Calculated properties

With HISS, we obtain for Pt₅Mg [Cmmm, No. 65] (uniaxial [100] strain of +1.5%) a cell volume per atom of 15 A^3/atom.

With optB86b-vdW, we obtain for Be2SnSiP4 [I-4] (+1% biaxial strain in the (001) plane) a cell volume per atom of 18 A^3/atom.

With HSE, we obtain for ScZn₂LiO₄ [I-42m, No. 121] a cell volume per atom of 12 A^3/atom.

Calculations on SnPb4S2Te3 [Cm] with r²SCAN-L yield a cell volume per atom of 32 A^3/atom.

Calculations on CsBr [P6₃/mmc, No. 194] with GGA-PBEsol yield a cell volume per atom of 46 A^3/atom.

With r²SCAN, we obtain for Rb3Al2GaBi3H3 [R3] (+2% uniaxial strain along [1-100]) a cell volume per atom of 28 A^3/atom.

With MACE-MPA-0 (machine-learned potential), we obtain for Al₄SiO₈ [C2/m, No. 12] a cell volume per atom of 10 A^3/atom.

Calculations on cotunnite HfO₂ [Pnma, No. 62] (uniaxial [010] strain of -3%) with GGA-PBEsol yield a cell volume per atom of 10 A^3/atom. As measured, unstrained HfO2 (P21/c) has a volume of 11.53 Å³/atom (diffraction).